DFT results

Compound & Space group & Method & Volume [Å^3/atom] & lab value \\
\hline
tetragonal Zr₄CoGe & P4/mcc & DFT (r2SCAN) & 19 & - \\
triclinic C₁₈H₁₀F₂N₂O₄ & P-1 & r2SCAN+rVV10 & 10 & volume 10.92 Å³/atom (293 K, diffraction) \\
Rb2AuBr & Cmcm & r2SCAN+rVV10 & 38 & - \\
monoclinic CaNi₃As₂ & C2/m & DFT (r2SCAN) & 15 & - \\
triclinic Bi₂CoPd₃O₈ & P-1 & r2SCAN+U & 12 & - \\
Cu3(OH)2F4 & P21/c & DFT (r2SCAN) & 10 & volume 10.08 Å³/atom (diffraction) \\
rhombohedral In₂HfBr₆ & R-3 & r2SCAN+rVV10 & 32 & - \\
Sr3Ca5 & R-3m & DFT (r2SCAN) & 48 & - \\